Calculated properties

formula & space group & case & experiment & theory & result \\
\hline
SrMg3SnN4 & Cm & - & - & DD-r2SCANH & theoretical minimum vertical band gap 2.627 eV \\
monoclinic Cu2GeS3 & - & +1.5% biaxial strain in the (010) plane, other dimensions held & unstrained Cu2GeS3 (Cc): band gap = 1.59 eV (exciton photoluminescence) & HSE06 hybrid DFT & theoretical E_g 1.24 eV \\